Computed values

Q: What does GGA-PBE give for AlGaP2 in P-4m2?
A: The ρ_calc is 3.157 g/cm3, the average nearest-neighbor distance is 2.382 Å, the average nearest-neighbor distance around Al (CN = 4) is 2.380 Å and the average nearest-neighbor distance around Ga (CN = 4) is 2.388 Å.

Q: What does GGA-PBE give for HgZn7Se7S in Pm?
A: The ρ_calc is 5.379 g/cm3, the average nearest-neighbor distance is 2.466 Å, the cell parameter a is 7.059 Å, the lattice constant b is 4.062 Å, the lattice parameter c is 13.38 Å and the conventional unit cell angle β is 90.02 °.

Q: What does r²SCAN give for triclinic WSnTe2Se2 in P-1?
A: The ρ_calc is 6.745 g/cm3, the average nearest-neighbor distance is 2.644 Å, the cell parameter a is 7.139 Å, the lattice constant b is 7.862 Å, the lattice parameter c is 8.026 Å and the average nearest-neighbor distance around Te (CN = 3) is 2.865 Å.

Task: estimate the GGA-PBEsol result for monoclinic Mg2SnGeO6 in Cm.
Answer: ρ_calc 4.702 g/cm3, average nearest-neighbor distance 1.878 Å, cell parameter a 12.83 Å, lattice constant b 3.144 Å, lattice parameter c 6.013 Å and conventional unit cell angle β 102.0 °

Q: What does GGA-PBEsol give for triclinic InGa5As2P4 in P1?
A: The ρ_calc is 4.701 g/cm3, the average nearest-neighbor distance is 2.383 Å, the cell parameter a is 6.480 Å, the lattice constant b is 6.806 Å, the lattice parameter c is 6.814 Å and the average nearest-neighbor distance around Ga (CN = 4) is 2.392 Å.

Task: estimate the GGA-PBEsol result for orthorhombic La2Mg7Cd in C222.
Answer: ρ_calc 3.535 g/cm3, average nearest-neighbor distance 2.994 Å, cell parameter a 6.215 Å, lattice constant b 13.49 Å, lattice parameter c 6.280 Å and average nearest-neighbor distance around Cd (CN = 5) 2.909 Å

Task: estimate the GGA-PBE result for Al3InN4 in P3m1.
Answer: ρ_calc 4.391 g/cm3, average nearest-neighbor distance 1.925 Å, cell parameter a 3.229 Å, lattice parameter c 10.55 Å, average nearest-neighbor distance around Al (CN = 4) 1.936 Å and average nearest-neighbor distance around In (CN = 4) 2.116 Å

Q: What does GGA-PBEsol give for Sc3Al2N5 in Immm?
A: The ρ_calc is 4.258 g/cm3, the average nearest-neighbor distance is 2.106 Å, the cell parameter a is 3.034 Å, the lattice constant b is 4.389 Å, the lattice parameter c is 15.16 Å and the average nearest-neighbor distance around Al (CN = 6) is 2.107 Å.

Task: estimate the GGA-PBEsol result for tetragonal RbAlF4 in P4/mbm.
Answer: ρ_calc 3.762 g/cm3, average nearest-neighbor distance 1.992 Å, cell parameter a 5.140 Å, lattice parameter c 6.298 Å and average nearest-neighbor distance around Rb (CN = 8) 2.911 Å
In the lab, it shows a = 5.125, c = 6.283 Å (diffraction).

Q: What does GGA-PBE give for cubic Cd4Se3S in P-43m?
A: The ρ_calc is 5.171 g/cm3, the average nearest-neighbor distance is 2.624 Å, the cell parameter a is 6.134 Å, the average nearest-neighbor distance around S (CN = 4) is 2.592 Å and the average nearest-neighbor distance around Se (CN = 4) is 2.678 Å.

Q: What does GGA-PBEsol give for AlBP2 in P-4m2?
A: The ρ_calc is 2.641 g/cm3, the average nearest-neighbor distance is 2.110 Å, the average nearest-neighbor distance around Al (CN = 4) is 2.311 Å and the average nearest-neighbor distance around B (CN = 4) is 2.042 Å.

Task: estimate the GGA-PBEsol result for Zn2SiGeN4 in Pc.
Answer: ρ_calc 5.532 g/cm3, average nearest-neighbor distance 1.832 Å, cell parameter a 5.110 Å, lattice constant b 5.342 Å, lattice parameter c 8.121 Å and conventional unit cell angle β 128.9 °

Q: What does GGA-PBE give for triclinic SnGeSi2O8 in P1?
A: The ρ_calc is 2.830 g/cm3, the average nearest-neighbor distance is 1.699 Å, the cell parameter a is 5.146 Å, the lattice constant b is 7.003 Å, the lattice parameter c is 7.063 Å and the average nearest-neighbor distance around Sn (CN = 4) is 1.954 Å.

Q: What does GGA-PBE give for trigonal La3Ti2AlO9 in P-3m1?
A: The ρ_calc is 6.324 g/cm3, the average nearest-neighbor distance is 2.085 Å, the cell parameter a is 5.527 Å, the lattice parameter c is 6.782 Å, the average nearest-neighbor distance around Al (CN = 6) is 1.899 Å and the average nearest-neighbor distance around Ti (CN = 6) is 1.984 Å.

Q: What does GGA-PBEsol give for K4BrCl3 in Im-3m?
A: The ρ_calc is 2.633 g/cm3, the average nearest-neighbor distance is 3.274 Å, the cell parameter a is 7.560 Å, the average nearest-neighbor distance around Cl (CN = 8) is 3.274 Å and the average nearest-neighbor distance around Br (CN = 8) is 3.274 Å.

Task: estimate the GGA-PBE result for Sb3As in R-3m.
Answer: ρ_calc 6.089 g/cm3, average nearest-neighbor distance 2.755 Å, cell parameter a 8.487 Å, lattice parameter c 11.55 Å, average nearest-neighbor distance around Sb (CN = 3) 2.883 Å and average nearest-neighbor distance around As (CN = 3) 2.755 Å